Simulation summary

At the PBE+D4 level, zinc-blende CdS (F-43m) (+3.6% uniaxial strain along [111]) shows an energy relative to the unstrained cell of 6.646 meV/atom and a uniaxial stress, positive in tension of 2.422 GPa. According to MACE-MPA-0 (machine-learned potential), PtAgCu2 (I-4m2, tetragonal) has a volume of 14.5 Å³/atom. At the SevenNet-0 (machine-learned potential) level, AgCuAl (P3m1, trigonal) shows a volume of 15.2 Å³/atom. At the PBEsol level, GaAlN2 (P4/mmm, tetragonal) (-3% strain along [001], no Poisson relaxation) shows a lowest optical phonon at the zone centre (negative if imaginary) of 224.2 cm⁻¹. At the SCC-DFTB (tight binding) level, face-centered cubic silver (pressurized to 4.5 GPa) shows a volume of 18.5 Å³/atom. Experimentally, Ag (Fm-3m) at ambient pressure has a volume of 17.05 Å³/atom (293 K, diffraction). At the SCAN level, zinc-blende cadmium telluride (F-43m, cubic) (under biaxial strain of +3% in the (001) plane) shows a calculated band gap of 0.82 eV. Experiment gives unstrained CdTe (zincblende, F-43m) a band gap of 1.56 eV (300 K). According to Tersoff (force field), 3C-silicon carbide (under biaxial strain of +1% in the (001) plane) has an energy relative to the unstrained cell of 2.671 meV/atom and a mean in-plane stress, positive in tension of 4.090 GPa. According to non-SCC DFTB (tight binding), w-boron nitride (P63mc, hexagonal) (under biaxial strain of -2% in the (10-10) plane) has a volume of 6.1 Å³/atom. Experiment gives unstrained BN (F-43m) a volume of 5.91 Å³/atom (diffraction).